Within r²SCAN, CoNbTe2 (space group Pmna) is found to have a cell volume per atom of 24 Å3/atom. When CoNbTe2 (Cmce) is measured, the volume is 22.05 Å³/atom (diffraction).

Within r²SCAN, Sc6IrTe2 (space group P-62m) is found to have a magnetization M of 0.1 μ_B/atom.

Zn4TlAs3 (space group Amm2) was studied in r²SCAN+rVV10, where its density equals 6.58 g/cm3, its decomposition energy ΔEd (compound minus competing phases) equals 27 meV atom⁻¹ and its E_coh equals 2.43 eV atom⁻¹.

Within GGA-PBE, V2MnBC2 (space group Cmcm) (ISPIN = 1) is found to have a modulus of rigidity (G) of 187 GPa and a Young's modulus E of 464 GPa.

Within r²SCAN, BiAlTeO6 (space group P312) is found to have a ΔEf of -1.8 eV atom⁻¹.

Within r²SCAN+rVV10, NaBeAs (space group P63/mmc) is found to have a ΔEf of -0.5 eV atom⁻¹.

LiNiB (space group P6222) was studied in GGA-PBE, where its ΔEf equals -0.3 eV atom⁻¹.

KFeF4 (space group Cmcm) was studied in r²SCAN+rVV10, where its maximum on-site magnetic moment equals 3.94 Bohr magnetons, its net magnetization equals 0.00 T and its energy of the lowest non-ferromagnetic order relative to the ferromagnetic state equals -132 meV per magnetic atom.

BeB2 (space group P6/mmm) was studied in r²SCAN, where its density equals 2.38 g/cm3, its E_coh equals 5.25 eV atom⁻¹ and its DOS(EF) equals 0.154 per eV per atom. When BeB2 (hexagonal, P6/mmm) is measured, the density is 2.42 g/cm³ (theoretical density).

Within r²SCAN0, CsPO2S (space group P-1) is found to have a calculated bandgap of 6.6 eV.

Within r²SCAN, H2SO4 (space group C2/c) is found to have a density of 2.09 g/cm3, a decomposition energy ΔEd (compound minus competing phases) of -32 meV atom⁻¹ and an E_coh of 3.91 eV atom⁻¹.

TlCoCl4 (space group P1) was studied in r²SCAN+U (remark: the magnetic order is undecided), where its maximum on-site magnetic moment equals 2.57 Bohr magnetons, its net magnetization equals 0.19 T, its abs((N_↑ − N_↓)/(N_↑ + N_↓)) at EF equals 10 % and its energy of the lowest non-ferromagnetic order relative to the ferromagnetic state equals 2 meV per magnetic atom.

Within GW (G₀W₀@HSE06), wurtzite MgTe is found to have a calculated bandgap of 4.2 eV. Experiment gives it a band gap of 3.49 eV (β, wurtzite, direct).

MoReC (space group P63mc) was studied in GGA-PBE, where its ΔEf equals 0.0 eV atom⁻¹.

RbVWCl6 (space group Cm) was studied in r²SCAN+U+rVV10, where its cell volume per atom equals 28 Å3/atom.

Li3SbO4 (space group I4/mmm) was studied in r²SCAN, where its ΔEf equals -2.0 eV atom⁻¹.

Within GGA-PBE, BiCl3 (space group Pnma) is found to have a cell volume per atom of 32 Å3/atom. Experimentally, BiCl3 (Pna21) has a volume of 27.58 Å³/atom (diffraction).

KCaCu2P2 (space group P63/mmc) was studied in r²SCAN, where its ΔEf equals -0.7 eV atom⁻¹.

Within r²SCAN, ZrNbAlC (space group P-3m1) is found to have a K0 of 153 GPa.

Within r²SCAN+rVV10, Na2O2·2H2O (space group C2/m) is found to have a K0 of 45 GPa.

Within r²SCAN+U, FeOF (space group P213) is found to have a maximum on-site magnetic moment of 3.89 Bohr magnetons, a net magnetization of 0.00 T and an energy of the lowest non-ferromagnetic order relative to the ferromagnetic state of -183 meV per magnetic atom. In experiments on FeOF (tetragonal, P42/mnm), the ordered moment is 4.8 μB (for Fe, neutron diffraction).

Within HSE06, Li7Mg4Bi5 (space group I-4) is found to have a calculated smallest valence-to-conduction band separation at the same k-point of 1.18 eV.

Within r²SCAN+rVV10, BrF5 (space group Cmc21) is found to have a cell volume per atom of 14 Å3/atom.

KNa2BiF6 (space group R3) was studied in r²SCAN+rVV10, where its cell volume per atom equals 15 Å3/atom.

K2SbBrCl5 (space group P-1) was studied in HSEsol, where its magnetization M equals 0.0 μ_B/atom.

Within r²SCAN, Lu2Hf5Zr2C (space group P-3m1) is found to have a magnetization M of 0.0 μ_B/atom.

CaFeO2 (space group P4/mmm) was studied in r²SCAN, where its density equals 4.33 g/cm3, its decomposition energy ΔEd (compound minus competing phases) equals 79 meV atom⁻¹ and its E_coh equals 5.38 eV atom⁻¹.

Within GGA-PBE, W3Os5 (space group P63/mmc) is found to have a ΔEf of 0.0 eV atom⁻¹.

CuTiF7 (space group Imma) was studied in r²SCAN, where its magnetization M equals 0.0 μ_B/atom.

Within r²SCAN, La2Pt3Ge (space group P63/mmc) is found to have a density of 12.96 g/cm3, a decomposition energy ΔEd (compound minus competing phases) of 104 meV atom⁻¹, an E_coh of 5.88 eV atom⁻¹ and a DOS(EF) of 0.43 per eV per atom.

Within GGA-PBE, Ho4Tl3 (space group I-43d) is found to have a ΔEf of -0.2 eV atom⁻¹.

Within r²SCAN+U, CuMnCrO6 (space group P-1) is found to have a maximum on-site magnetic moment of 2.60 Bohr magnetons, a net magnetization of 0.00 T and an energy of the lowest non-ferromagnetic order relative to the ferromagnetic state of -23.4 meV per magnetic atom.